Calculations on Ba$_{3}$ZrTi$_{2}$O$_{9}$ [P4/mmm, no. 123] (+4.5% shear strain between [100] and [001]) with DFT-HSE06 yield a calculated band gap of 3.19 eV.
Calculations on InGa2P3 [Cm] (+1.5% uniaxial strain along [100]) with HSE06@PBE yield a calculated band gap of 1.91 eV.
Calculations on defect chalcopyrite CdAl2S4 [I-4] with DFT-PBEsol yield a calculated band gap of 2.81 eV. Experimentally, it has a band gap of 3.82 eV (single crystal, 295 K, transmittance and reflectance).
With revPBE, we obtain for Al2LuYO6 [P-3m1, #164] (biaxially strained by -2.4% in the (0001) plane) a calculated band gap of 3.91 eV.
Calculations on calcite calcium carbonate [R-3c, no. 167] (at 6 GPa) with PBE0@PBE yield a calculated band gap of 8.09 eV.
Calculations on MgW [Cmmm, no. 65] with WC yield a calculated band gap of 0.00 eV.
Calculations on lead metastannate [Amm2, no. 38] with DFT (LDA) yield a calculated band gap of 0.72 eV. Measurements on PbSnO3 (Fd-3m) find a band gap of 2.8 eV (powder, UV-vis diffuse reflectance).
Calculations on Ti$_{2}$CSi [R-3m, no. 166] (+1.5% biaxial strain in the (10-10) plane) with DFT-r2SCAN yield a calculated band gap of 0.00 eV.